DFT results

CdCs$_{2}$I$_{4}$ (Pnma) | r2SCAN | volume 51.1 Å³/atom; vs lab value: CdCs2I4 (P21/m): volume 48.51 Å³/atom (diffraction)